First-principles data

InGa$_{3}$PBi$_{3}$ (No. 156) | PBEsol | isotropic shear modulus μ (Hill approximation) 19.21 GPa | polycrystalline Young's modulus (Hill) 50.31 GPa | c$_{11}$ 67.61 GPa | c$_{12}$ 33.38 GPa | c$_{13}$ 26.26 GPa | c$_{33}$ 90.80 GPa
NaAgF2 (R-3m) | r²SCAN | atomic volume 15.0 Å^3/atom
zinc-blende Si$_{0.5}$Ge$_{0.5}$ (No. 216), +1.5% uniaxial deformation along [110] | r²SCAN | E$_{strain}$ 2.315 meV/atom | stress along the uniaxial loading direction (positive for tension) 2.299 GPa
MnNi$_{5}$ (No. 65) | r2SCAN+SOC | density of electronic states g(E) within roughly 0.2 eV on either side of the Fermi level 0.681 states/eV per atom | largest on-site spin moment 3.623 μB | largest magnitude of the atomic orbital moment μ$_{L}$ 0.043 μB
Li$_{3}$Au$_{3}$H$_{4}$F$_{2}$ (No. 8) | HISS | calculated band-gap energy 1.98 eV
Rb$_{2}$LuAgCl$_{6}$ (No. 225) | HSE06 | calculated band-gap energy 5.06 eV
Nb$_{5}$Ga (No. 10) | HSE06 | lowest zone-centre optic mode frequency (negative when imaginary) 106.6 1/cm
V$_{3}$Mo$_{3}$N$_{4}$ (No. 99) | HSE06 | atomic volume 10.1 Å^3/atom
α-GeTe (R3m) | optB88-vdW | atomic volume 29.9 Å^3/atom; vs measured: GeTe (Fm-3m): volume 27.27 Å³/atom (diffraction)
BePbZn2S4 (I-42m) | HSE06 | atomic volume 21.0 Å^3/atom
ordered Mg$_{0.25}$Zn$_{0.25}$Cd$_{0.5}$Te (No. 8) | PBEsol | atomic volume 32.3 Å^3/atom
YTaN$_{2}$O (No. 26) | HLE17 | calculated band-gap energy 1.64 eV; vs measured: YTaN2O (alloy, Pnma): band gap 2.1 eV (diffuse reflectance)
In$_{2}$SnSe$_{5}$ (No. 1) | HSE06 | unit-cell edge length a 6.646 angstrom | cell length b 6.745 angstrom | cell parameter along the c axis 7.085 angstrom | ρ$_{calc}$ 4.497 g cm⁻³ | average distance from each atom to its closest neighbor 2.531 angstrom
zinc-blende ZnSe (F-43m), +1.5% uniaxial strain along [110] | LDA+U | E$_{strain}$ 1.165 meV/atom | stress along the uniaxial loading direction (positive for tension) 1.248 GPa
TaPd$_{2}$ (No. 71) | MS2 | Fermi velocity averaged over the Fermi surface 5.163 10⁵ m/s
BaNiBiO$_{6}$ (No. 149) | HSE06 | magnetization M 0.11 μ_B/atom
Ga$_{5}$AlSb$_{6}$ (No. 156) | HSE06 (remark: doubtful: it includes the strain energy of another functional's geometry) | heat of formation -0.25 eV per atom
TaBiV2O10 (Amm2) | PET-OMat-S (machine-learned potential) | lowest zone-centre optic mode frequency (negative when imaginary) -59.74 1/cm
MnNiO$_{2}$ (No. 65), under 8 GPa pressure | PBEsol | calculated band-gap energy 0.00 eV
HfMo$_{2}$SiC$_{4}$ (No. 156) | HSE06 | calculated band-gap energy 0.00 eV
LiSeSbS (No. 6), under +1.5% shear between [001] and [010] | PET-OMat-S (machine-learned potential) | E$_{strain}$ 0.193 meV/atom | shear component of the stress tensor 0.160 GPa
LiCu$_{3}$TiTe$_{4}$ (No. 215), (111) in-plane biaxial strain of +4.5% | PET-MAD-S 1.6 (machine-learned potential) | atomic volume 26.3 Å^3/atom
CrNiSe$_{2}$ (No. 162), using the TiCrSe$_{2}$ cell parameters | PBEsol+DMFT | highest long-lived on-site d-electron moment in the paramagnetic (PM) phase 3.605 μB | largest instantaneous d-shell moment m$_{inst}$ 3.792 μB
Ag$_{2}$Zn (No. 139), +2.4% (100) biaxial strain, out-of-plane dimension fixed | r²SCAN (remark: without LO-TO splitting) | top zone-centre optical mode 147 1/cm